Calculated properties

crystal	symmetry	case	method	remark	result	experiment
CSi2N4	#11	(010) face, 5.5 Å film	GGA-PBE	doubtful: it includes the strain energy of another functional's geometry	specific surface energy 0.77 J/m²	-
PtNiTe2	#160	(11-20) face, 5.8 Å film	LDA	-	specific surface energy 0.88 J/m²	-
IrPtPd2Si4	#6	point defect Cd(Pd) (next to 2 Pd, 2 Pt and 6 Si), 25% Cd	r²SCAN	-	unit-cell parameter a 5.606 Å; unit-cell edge length b 3.598 Å; unit-cell parameter c 6.048 Å; mean dopant–neighbour distance over the 10 closest atoms 2.768 Å; change in cell volume per atom 3.646 %	-
Mg2CdZnO4	#156	-	GGA-PBE	doubtful: it includes the strain energy of another functional's geometry	ΔHf -1.90 eV atom⁻¹	-
1T-platinum ditelluride	-	(11-20) face, 8.1 Å film	SevenNet-l3i5 (machine-learned potential)	-	specific surface energy 0.58 J/m²	-
WMoTe4	#187	-	rev-vdW-DF2	-	unit-cell parameter a 3.534 Å; unit-cell parameter c 14.11 Å	-
ScInN2	#123	-	GGA-PBE	-	bulk modulus 176 GPa	-
Y3Si2I	#164	-	GGA-PBEsol	-	calculated band gap 0.00 eV	-
dinickel germanide	#194	point defect Cd(Ge), 16.7% Cd	GGA-PBE	-	N(E) within ~0.4 eV of EF 0.612 states/eV per atom	-
Al3BiAsSb	#156	(11-20) face, 6.4 Å film	LDA	-	electron affinity χ 4.98 eV	-
MoSSe	#186	point defect P(S), 1 in 8	LDA	-	calculated largest eigenvalue gap in the neighborhood of the Fermi level 0.275 eV; calculated E_gap (HOMO-LUMO) 0.000 eV	MoSSe (Janus 1H monolayer, P3m1): optical gap = 1.75 eV (monolayer, 77 K, photoluminescence)
Zr3Ti5N4	#38	-	GGA-PBEsol	-	unit-cell parameter a 6.219 Å; unit-cell edge length b 6.947 Å; unit-cell parameter c 7.450 Å; density ρ 5.871 g/cc; average nearest-neighbor distance ⟨dNN⟩ 2.108 Å; average distance between Zr and its 3 nearest neighbours 2.216 Å	-